First-principles data

In the lab, Sn (β (white), I41/amd) shows a work function of 4.42 eV (photoelectric). According to DFT (LDA), the (110) surface of beta-Sn (space group I41/amd) (4.1 Å film) has a vacuum work function of 4.70 eV.

According to HSE06@PBE, rhombohedral BiSbS3 (space group R3m) has a computed lowest direct band-gap energy E_dir of 0.806 eV.

According to DFT-PBEsol, the (100) surface of HfTiO4 (space group P21) (4.9 Å film) has an E_vac − E_VBM of 7.37 eV.

At the DFT (r2SCAN) level, trigonal ScInGaN3 (11-20) (space group P3m1) (film thickness 4.8 Å) shows a computed bandgap energy of 0.00 eV.

According to DFT-PBE, the Pd_{Pt} defect in orthorhombic PtSn4 (space group Ccce) (dopant: Pd, 25%) (remark: doubtful: differences from other cells or methods may come from unequal k-meshes, smearings or other settings) has a lattice parameter a of 6.549 Å, a unit-cell edge length b of 11.63 Å, a cell length c of 6.519 Å and a relative change in volume per atom of 0.326 %.

When bulk Ba2YNbO6 (Fm-3m) is measured, the band gap is 3.8 eV (powder, diffuse reflectance). According to LAK, double perovskite Ba2YNbO6 (110) (film thickness 9.0 Å) has a computed bandgap energy of 2.50 eV.

At the DFT-PBEsol level, the Co_{Si}[0] defect in CaF2-type CoSi2 (supercell of 24 atoms) shows a density of states within about 0.4 eV of the Fermi energy of 0.412 states/eV per atom, a near-E_F spin polarization of -0.54 %, a net spin magnetisation per cell of 0.627 Bohr magnetons and a largest atomic spin magnetic moment of 0.516 Bohr magnetons.

Experiment gives undoped SrTiO3 (perovskite) a band gap of 3.2 eV (approximate value). According to DFT-PBEsol, the V_{Ti}[0] defect in tetragonal SrTiO3 (space group P4/mmm) (30-atom supercell at +1.5% (001) epitaxial strain) has a computed widest band gap in the vicinity of the Fermi level of 2.373 eV and a computed HOMO-LUMO energy gap ΔE_HL of 0.000 eV.

At the rSCAN level, a sheet of PbPTe3 (space group R-3) (1 layer) shows an electron affinity χ of 4.06 eV.

According to hybrid DFT (HSE06), the N_{C} defect in a sheet of C (12.5% N-doped, at an in-plane biaxial strain of +1.5%) (remark: doubtful: the k-mesh, or the interpolation on it, may be too coarse) has a vacuum work function of 3.17 eV.

Measurements on AsF5 (P63/mmc) find a volume of 15.42 Å³/atom (diffraction). At the PBE+D3 level, tetragonal AsF5 (space group I4/m) shows an atomic volume of 13.8 A^3/atom.

According to DFT-PBE, cubic TiTaRu2 (110) (space group Fm-3m) (film thickness 8.8 Å) has a vacuum work function of 4.52 eV.

At the DFT (LDA) level, cubic Ge7C (space group P-43m) shows an atomic volume of 18.9 A^3/atom.

At the DFT-PBEsol level, rhombohedral MgInAlO4 (11-20) (space group R3m) (film thickness 4.9 Å) shows an electron affinity χ of 3.92 eV.

At the PBE+D3 level, rhombohedral InGaSSe (space group R3m) shows an average electron effective mass of 0.13 m_e.

At the DFT (r2SCAN) level, orthorhombic GeSc2SeTe3 (space group Imm2) (remark: doubtful: it includes the strain energy of another functional's geometry) shows a ΔE_f of -1.02 eV per atom.